{"compound": "Al2GeMgO6", "space_group": "R3, #146", "method": "HSE", "computed direct band gap [eV]": 6.485}
{"compound": "AlBGa2Sb4", "space_group": "P-42m, #111", "method": "HSE", "computed direct band gap [eV]": 0.851}
{"compound": "TiO2-II", "space_group": "Pbcn", "system": "-1.5% biaxial strain in the (001) plane, other dimensions held", "measured": "unstrained TiO2 (anatase, I41/amd): smallest direct gap 3.98 eV (experiment quoted from earlier work)", "method": "GFN1-xTB (tight binding)", "computed direct band gap [eV]": 1.995}
{"compound": "GeSi4Sn3", "space_group": "Cm, #8", "method": "HSE", "remark": "doubtful", "computed direct band gap [eV]": 0.303}
{"compound": "Ge2PbTe3", "space_group": "Cm, #8", "system": "(001) biaxial strain, ε = +1%", "method": "GGA-PBEsol", "computed direct band gap [eV]": 0.611}
{"compound": "MgAg2TiSe4", "space_group": "I-4", "system": "+2.25% shear strain between [110] and [001]", "method": "GGA-PBEsol", "computed direct band gap [eV]": 1.390}
{"compound": "HgS2Sn", "space_group": "R-3m, #166", "method": "SCAN0", "computed direct band gap [eV]": 1.953}
{"compound": "Cl6GaIn2Na", "space_group": "R-3, #148", "method": "DD-PBE0", "computed direct band gap [eV]": 4.912}
{"compound": "F6IrKRb2", "space_group": "Fm-3m, #225", "method": "LDA (VWN)", "computed direct band gap [eV]": 2.287}
{"compound": "Ga3Ge2O14SbSr3", "space_group": "P321, #150", "system": "(0001) plane strained biaxially by +3%, remaining dimensions unchanged", "method": "HSE", "computed direct band gap [eV]": 4.812}
{"compound": "Al2GaN4Y", "space_group": "Pmm2, #25", "method": "DD-r2SCANH", "computed direct band gap [eV]": 4.178}
{"compound": "Ag3As2O8Sc", "space_group": "C2/m, #12", "system": "at 6 GPa", "method": "M06-2X", "computed direct band gap [eV]": 6.378}
{"compound": "RbCsNa2SeS", "space_group": "Imm2", "method": "EV93", "computed direct band gap [eV]": 2.960}
{"compound": "LiLa2CuO2S2", "space_group": "P-4m2", "system": "+1.6% biaxial strain in the (100) plane, other dimensions held", "method": "evGW0@r2SCAN", "computed direct band gap [eV]": 3.581}
{"compound": "B1 aluminum nitride", "measured": "AlN (F-43m): smallest direct gap 5.93 eV (film, spectroscopic ellipsometry)", "method": "HSE", "computed direct band gap [eV]": 7.352}
{"compound": "CdMg2O4Zn", "space_group": "R3m, #160", "method": "sX-LDA", "computed direct band gap [eV]": 3.108}
{"compound": "CN2OS2", "space_group": "P212121, #19", "system": "at 4 GPa", "method": "r2SCAN+D3(BJ)", "computed direct band gap [eV]": 2.417}
{"compound": "N2ScY", "space_group": "R3m, #160", "method": "HSE", "computed direct band gap [eV]": 1.628}
{"compound": "HfO4Sn", "space_group": "Cmmm, #65", "system": "at 7.5 GPa", "method": "HSE", "computed direct band gap [eV]": 4.432}
{"compound": "YScIn2N4", "space_group": "P4mm", "system": "+1% biaxial strain in the (001) plane", "method": "HISS", "computed direct band gap [eV]": 2.338, "strain energy per atom [meV per atom]": 2.405, "mean in-plane stress σ∥ (positive = tensile) [GPa]": 3.012}
{"compound": "GeTe2 (germanium ditelluride)", "space_group": "P41212, #92", "method": "HSE", "computed direct band gap [eV]": 1.754}
{"compound": "BrCaClH4O2", "space_group": "Cm, #8", "method": "GGA-PBEsol", "computed direct band gap [eV]": 5.048}
{"compound": "As2Ga2In5P5", "space_group": "R3m, #160", "system": "at 1 GPa", "method": "GW (G₀W₀@PBE)", "computed direct band gap [eV]": 0.913}
{"compound": "AuInS2", "space_group": "R-3m, #166", "system": "uniaxially strained by -1% along [0001]", "method": "HSE", "computed direct band gap [eV]": 2.180}
{"compound": "AsGaIn4P4", "space_group": "Imm2, #44", "method": "HSE", "computed direct band gap [eV]": 1.228}
{"compound": "AlAsB2P2", "space_group": "I-4m2, #119", "system": "(100) biaxial strain, ε = +3%", "method": "TASK", "computed direct band gap [eV]": 1.074}
{"compound": "AlAuS2", "space_group": "R-3m, #166", "method": "GW (G₀W₀@HSE06)", "computed direct band gap [eV]": 3.117}
{"compound": "Cu2InGaTe4", "space_group": "I-4", "measured": "Cu2InGaTe4 (alloy, I-42d): band gap 1.27 eV (film, optical absorption)", "method": "r²SCAN", "computed direct band gap [eV]": 1.161}
{"compound": "HgS3SeZn3", "space_group": "P3m1, #156", "method": "HSE", "computed direct band gap [eV]": 1.890}
{"compound": "Al6BGaN8", "space_group": "P-4m2, #115", "system": "(001) plane strained biaxially by +2%, remaining dimensions unchanged", "method": "r²SCAN", "computed direct band gap [eV]": 3.675}
{"compound": "Ac2O3", "space_group": "P-3m1", "method": "HSE", "computed direct band gap [eV]": 5.246}
{"compound": "tetragonal potassium azide", "system": "uniaxially strained by -2% along [100]", "method": "r2SCAN+D3(BJ)", "computed direct band gap [eV]": 4.668}